First-principles data

WZrSi2 [P21/m], on the lattice of WTiSi2; DFT (PBEsol); e-ph coupling constant 0.395; electronic mean free path at T = 300 K 5.859 nm
W2NbCN2 [Imm2], on the lattice of Ta2NbCN2; rev-vdW-DF2; density of states within about 0.4 eV of the Fermi energy 0.379 states/eV per atom
Mo3Ge [P4/mmm]; r2SCAN+SOC; atomic volume 15.2 Å³ per atom
GaIn3SeS3 [Pm], -3% biaxial strain in the (001) plane, other dimensions held; DFT (r2SCAN); strain energy per atom 9.395 meV/atom; average in-plane stress (σxx + σyy)/2 (tensile > 0) -2.195 GPa
ZnHg3Se2Te2 [Amm2]; OFR2; atomic volume 30.0 Å³ per atom
Al3Co2Ni [P4/mmm]; hybrid DFT (HSE06) (remark: without LO-TO splitting); top zone-centre optical mode 416 cm⁻¹
InGaP2 [P3m1], -2.25% uniaxial strain along [1-100]; DFT (PBEsol); atomic volume 22.4 Å³ per atom
Cd3STe2 [P63mc]; hybrid DFT (HSE06); calculated band gap Eg 1.01 eV
rock-salt SnS [Fm-3m]; WC (remark: without LO-TO splitting); top zone-centre optical mode 43 cm⁻¹
HgBa2S2Br2 [C2/m]; optB88-vdW (remark: doubtful: it includes the strain energy of another functional's geometry); E_form -1.80 eV per atom
SrCd2As2O8 [R-3]; AK13; CBM effective mass 0.38 m_e
InAlN2 [R3m], +0.8% biaxial strain in the (10-10) plane; DFT (r2SCAN) (remark: without LO-TO splitting); top zone-centre optical mode 722 cm⁻¹
GaNaS2 [P-3m1]; DFT (r2SCAN); CBM effective mass 0.46 m_e
K2NiF4-type Ca2SiO4 [I4/mmm]; DFT (PBEsol); atomic volume 10.5 Å³ per atom; vs lab value: Ca2SiO4 (P21/c): volume = 12.38 Å³/atom (diffraction)
MgCaSe2 [P4/mmm]; PBEsol+D3; CBM effective mass 0.28 m_e
HfTiMnRh [P4mm]; DFT (r2SCAN); atomic volume 15.0 Å³ per atom
ZnP2 [P-3m1]; hybrid DFT (HSE06) (remark: doubtful: it includes the strain energy of another functional's geometry); E_form 0.18 eV per atom; vs lab value: ZnP2 (phase not stated): formation enthalpy = -24.3 kcal/mol (298 K)
ZrMgNa2S4 [P2/m], on the lattice of Na2MgZrSe4; r2SCAN+D3(BJ); calculated band gap Eg 1.70 eV
Cu2Te2S [C2/m], -1.5% biaxial strain in the (001) plane; optB86b-vdW; density of states within about 0.2 eV of the Fermi energy 0.463 states/eV per atom
L12 FePd3 [Pm-3m], +4.5% biaxial strain in the (110) plane; hybrid DFT (HSE06); density of states within about 0.2 eV of the Fermi energy 0.357 states/eV per atom; spin polarisation in the vicinity of the Fermi level -34.38 %; largest atomic spin magnetic moment 3.882 μ_B; strain energy per atom 48.61 meV/atom; average in-plane stress (σxx + σyy)/2 (tensile > 0) 11.59 GPa; vs lab value: unstrained FePd3 (Cu3Au type, Pm-3m): ordered moment = 2.72 μB (for Fe, ordered state)
AlNiGe [F-43m], +1.6% uniaxial strain along [110]; DFT (PBEsol) (remark: without LO-TO splitting); top zone-centre optical mode 294 cm⁻¹
SnCdF6 [P312]; r2SCAN+D3(BJ) (remark: without LO-TO splitting); top zone-centre optical mode 602 cm⁻¹
Cd2GeSiAsP3 [P1]; DFT (PBEsol); speed of sound (longitudinal, polycrystalline) 5.147 km/s; isotropic aggregate VS 2.804 km/s; θD from elastic constants 331.5 K
TiBaAsPS8 [P3]; hybrid DFT (HSE06); atomic volume 22.9 Å³ per atom
W2N [P63/mmc], +0.8% biaxial strain in the (0001) plane; hybrid DFT (HSE06); calculated band gap Eg 0.00 eV
ordered GaP0.75As0.25 [R-3m]; HSE12s; atomic volume 17.3 Å³ per atom
In5Sr [F-43m]; DFT-LDA (remark: without LO-TO splitting); top zone-centre optical mode 184 cm⁻¹
C2BiO3 [C2/m], -2.4% biaxial strain in the (100) plane, other dimensions held; GW (G₀W₀@r2SCAN); calculated min. direct gap 4.282 eV
LiSiNO [Pmmn], on the lattice of LiTiNO; DFT (r2SCAN); calculated band gap Eg 3.52 eV
O3-MoLiO2, at 6 GPa; DFT (PBEsol); density of states within about 0.2 eV of the Fermi energy 0.233 states/eV per atom; mean Fermi velocity ⟨vF⟩ 6.750 10⁵ m/s
RuAg3Yb2Si4 [C222]; DFT (PBEsol); bulk modulus K 111 GPa
Al5ScN6 [P-4m2]; GW (G₀W₀@r2SCAN); calculated min. direct gap 4.256 eV